| Compound | Symmetry | System | Method | Remark | Result | lab value |
|---|---|---|---|---|---|---|
| Bi3SbSe2Te4 | - | two-dimensional structure, in-plane strain: -0.75%, biaxial | PBE0@PBE | doubtful | electron affinity 4.14 eV | - |
| Ba3HfZr2O9 | P4/mmm | at 3 GPa | PET-OMat-S (machine-learned potential) | - | volume 14.8 Å³/atom | - |
| ordered BaHf0.5Zr0.5O3 | No. 225 | biaxially strained by -0.5% in the (001) plane | GGA-PBEsol | doubtful | hole mass (harmonic mean over directions) 1.152 m_e | - |
| Ge2Si3 | Cm | - | MACE-MPA-0 (machine-learned potential) | - | volume 21.4 Å³/atom | - |
| Sr2BiNbO6 | No. 25 | - | GGA-PBEsol | - | calculated band gap 1.37 eV | - |
| A15 Cr3Pt | No. 223 | starting from the P42/mmc structure | rVV10 | - | volume 12.9 Å³/atom | volume 13.03 Å³/atom (diffraction) |
| ordered SnS0.5Se0.5 | - | two-dimensional structure, with the lattice vectors of Ge2SSe | DFT-LDA | - | electron affinity 3.43 eV | - |
| NaW7 | No. 115 | biaxially strained by -3% in the (110) plane | GGA-PBE | - | density of states within about 0.2 eV of the Fermi level 0.654 states/eV per atom; energy relative to the unstrained cell 28.00 meV/atom; mean in-plane stress, positive in tension -9.441 GPa | - |
| EuAl2Si2 | P-3m1 | +1.5% uniaxial strain along [0001] | PBE+U | - | magnetic moment 1.40 μB/atom | unstrained EuAl2Si2 (P-3m1): saturation moment per atom 1.4 μB (single crystal, in a saturating field, 2 K, SQUID magnetisation) |
| ordered Zr0.125Ti0.875Si | No. 38 | - | GGA-PBEsol | - | formation energy -0.61 eV/atom | - |
| SnGe | F-43m | - | GGA-PBEsol | without LO-TO splitting | highest zone-center phonon 227 cm-1 | - |
| ordered Hf0.4Ti0.6N | No. 166 | +2.4% axial strain in the [0001] direction | GGA-PBE | - | density of states within about 0.2 eV of the Fermi level 0.383 states/eV per atom | - |
| ordered Ga0.5Al0.5N | No. 123 | biaxially strained by +1.6% in the (001) plane | WC | - | calculated smallest direct gap 1.712 eV | - |
| Al3PAsSb | No. 156 | applied [0001]–[11-20] shear of +0.75% | GGA-PBEsol | - | energy relative to the unstrained cell 0.132 meV/atom; shear stress 0.236 GPa | - |
| ordered Cd0.5Zn0.5Se | No. 156 | - | Stillinger-Weber (force field) | - | shear modulus (Hill average) 30.08 GPa; Young's modulus (Hill average) 77.37 GPa; elastic constant C11 112.2 GPa; elastic constant C12 43.29 GPa; elastic constant C13 34.61 GPa; elastic constant C33 95.78 GPa | - |
| hcp Ru | P63/mmc | at 4 GPa | revTPSS | - | density of states within about 0.2 eV of the Fermi level 0.763 states/eV per atom; mean Fermi velocity 7.022 10⁵ m/s | - |
| rock-salt ZrN | - | - | r²SCAN | - | bulk modulus 264 GPa | bulk modulus 248 GPa |
| C | No. 227 | biaxially strained by +0.75% in the (111) plane | PBE+D4 | - | calculated band gap 4.48 eV | unstrained C (diamond, Fd-3m): band gap 5.5 eV (298 K) |
| KInSe2 | No. 122 | biaxially strained by +1% in the (001) plane | GGA-PBE | - | electron effective mass 0.27 m_e | - |
| V3RuCo2Si3 | Imm2 | - | GGA-PBEsol | - | volume 13.9 Å³/atom | - |
| TiV2NbO8 | No. 6 | biaxially strained by +1% in the (010) plane | GGA-PBEsol | - | magnetic moment 0.25 μB/atom | - |
| BaMoO3 | Pm-3m | on the lattice of BaBiO3 | r²SCAN | - | density of states within about 0.2 eV of the Fermi level 0.610 states/eV per atom | - |
| rock-salt HgTe | No. 225 | - | MS2 | doubtful: it includes the strain energy of another functional's geometry | energy relative to the P3221 structure 44.98 meV/atom | - |
| Bi4SeS | P-3m1 | - | PBE+D3 | doubtful: it includes the strain energy of another functional's geometry | formation energy -0.17 eV/atom | - |
| SnGeCS | No. 160 | - | PBE+D3(BJ) | - | formation energy 0.59 eV/atom | - |
| Pd3Ni5Si8 | No. 6 | biaxially strained by +3% in the (010) plane | PW91 | - | calculated band gap 0.00 eV | - |
| Sr2HfZrO6 | I4/m | - | GGA-PBE | - | formation energy -3.44 eV/atom | - |
| AlGa3O6 | R3 | -1% biaxial strain in the (0001) plane | GGA-PBE | - | strain normal to the (0001) plane 0.655 % | - |
| SnF2 | P42/mnm | - | SevenNet-l3i5 (machine-learned potential) | - | formation energy -2.24 eV/atom | SnF2 (C2/c): formation enthalpy -648.5 kJ/mol (298.15 K) |
| K2Li2GeSe4 | No. 70 | - | GGA-PBE | - | electron effective mass 0.25 m_e | - |
| InCuGa2O4 | No. 187 | - | r²SCAN | - | formation energy -1.58 eV/atom | - |
| Ta2Ni3Ga | No. 194 | - | GGA-PBE | - | formation energy -0.31 eV/atom | - |